DFT results

cubic Sc6B2TlSn (Fm-3m) by DFT (PBEsol) -> volume 19.7 Å³/atom
tetragonal Al2Ca (I4_1/amd) by r²SCAN+D3(BJ) -> volume 20.8 Å³/atom [experimental value: Al2Ca (Fd-3m): volume = 21.49 Å³/atom (diffraction)]
monoclinic Ge2Sb2S5 (Cm) by DFT-LDA -> volume 22.0 Å³/atom
tetragonal Al4Co3Ru (P4/mmm) by DFT (PBEsol) -> volume 11.9 Å³/atom